Ni<sub>2</sub>Ba<sub>3</sub>O<sub>5</sub> (space group Immm, no. 71)
functional: PBEsol+DMFT
largest paramagnetic-state d-shell local moment at long times: 1.790 μB
instantaneous d-shell moment (maximum over sites): 1.855 μB

CuZn<sub>7</sub> (space group Fmmm, no. 69), -4.5% biaxial strain in the (010) plane
functional: HSE06
remark: doubtful: the k-mesh, or the interpolation on it, may be too coarse
DOS within ~0.2 eV of E<sub>F</sub>: 0.276 states/eV per atom

Cr<sub>2</sub>VB<sub>4</sub> (space group Immm, no. 71)
functional: LDA
DOS within ~0.2 eV of E<sub>F</sub>: 0.606 states/eV per atom

NbTi<sub>7</sub>S<sub>8</sub> (space group P-6m2, no. 187)
functional: r2SCAN
calculated E<sub>gap</sub>: 0.00 eV

ZnTiSc<sub>2</sub>N (space group P4/mmm, no. 123)
functional: vdW-DF-C09
remark: doubtful: it includes the strain energy of another functional's geometry
formation enthalpy: -1.15 eV atom⁻¹

Cr<sub>2</sub>As (space group Fm-3m, no. 225)
functional: HSE06
remark: not the ground state
magnetization M: 3.00 Bohr magnetons per atom

In<sub>2</sub>Au<sub>2</sub>Co (space group P3m1, no. 156)
functional: OFR2
magnetization M: 0.24 Bohr magnetons per atom

CaTeF<sub>6</sub> (space group C2/m, no. 12)
functional: MS2
remark: doubtful: it includes the strain energy of another functional's geometry
formation enthalpy: -2.65 eV atom⁻¹

C<sub>9</sub>H<sub>5</sub>N (space group P-1, no. 2), at 0.5 GPa
functional: HSE06+D3(BJ)
remark: doubtful: the cell isn't fully relaxed
calculated E<sub>gap</sub>: 3.89 eV

Bi<sub>2</sub>InGa (space group Ama2, no. 40)
functional: PET-OMAD-S (machine-learned potential)
V/N: 34.7 Å^3/atom

Sn<sub>2</sub>Zn<sub>2</sub>Se<sub>3</sub>Te (space group P4mm, no. 99)
functional: TASK
DOS within ~0.2 eV of E<sub>F</sub>: 0.075 states/eV per atom

ordered Ba₀.₅Sr₀.₅Al₂Se₂Te₂ (space group C222)
functional: HSE06
V/N: 31.8 Å^3/atom

Ag<sub>5</sub>La (space group F-43m, no. 216)
functional: optB86b-vdW
DOS within ~0.2 eV of E<sub>F</sub>: 0.571 states/eV per atom

wurtzite InSb (space group P63mc), at 1 GPa
functional: PBEsol
V/N: 33.9 Å^3/atom
expt.: InSb (F-43m) at ambient pressure: volume = 33.85 Å³/atom (diffraction)

alpha-AgSbS2 (space group C2/c), started as C2
functional: r2SCAN
energy difference ΔE with respect to the C2/c phase: 0.000 meV per atom

Ga<sub>2</sub>W<sub>3</sub>Nb<sub>3</sub> (space group R32, no. 155), +0.5% biaxial strain in the (11-20) plane
functional: r2SCAN
V/N: 16.3 Å^3/atom

NbSc<sub>2</sub>SbO<sub>8</sub> (space group Cmmm, no. 65)
functional: DD-r2SCANH
calculated E<sub>g</sub>^dir: 3.595 eV

Al<sub>5</sub>Ni<sub>3</sub>Ti (space group Imm2, no. 44)
functional: WC
remark: doubtful: it includes the strain energy of another functional's geometry
formation enthalpy: -0.37 eV atom⁻¹

C<sub>8</sub>H<sub>4</sub>N<sub>2</sub>S<sub>2</sub> (space group P2<sub>1</sub>/c, no. 14)
functional: r2SCAN+rVV10
remark: doubtful
effective mass of electrons: 6.17 m0

IrLa<sub>4</sub>O<sub>7</sub> (space group C2/m, no. 12)
functional: r2SCAN
distance from oxygen to the closest atom in its first coordination shell: 1.974 Å
largest O–ligand distance in the first coordination shell: 2.533 Å

C6H22Br4N2Sn (space group P-1)
functional: vdW-DF-cx
effective mass of electrons: 1.12 m0

Al<sub>2</sub>PtRu (space group P4/mmm, no. 123)
functional: LAK
formation enthalpy: -1.03 eV atom⁻¹

Ru<sub>2</sub>Mo<sub>3</sub>V<sub>4</sub> (space group P-3m1, no. 164), at 2 GPa
functional: PET-OMAD-S (machine-learned potential)
V/N: 13.6 Å^3/atom

Nb<sub>3</sub>HfO<sub>8</sub> (space group R-3m, no. 166), +1% biaxial strain in the (0001) plane
functional: MS-B86bl
DOS within ~0.4 eV of E<sub>F</sub>: 0.686 states/eV per atom